revPBE gives filled skutterudite CaFe4Sb12 an a of 9.254 Å. Measurements on it find a = 9.156 Å (powder X-ray diffraction).

hybrid DFT (HSE06) gives pyrite-type manganese disulphide (remark: in its own antiferromagnetic order) a net spin moment of 0.0 μB per atom.

r2SCAN-L gives CdSiP2 [I-42d] (remark: without LO-TO splitting) a top zone-centre optical mode of 470 cm-1.

r2SCAN0 gives cubic perovskite barium zirconium oxide a calculated Eg of 5.9 eV. As measured, it has a band gap of 4.97 eV (powder, 295 K, diffuse reflectance).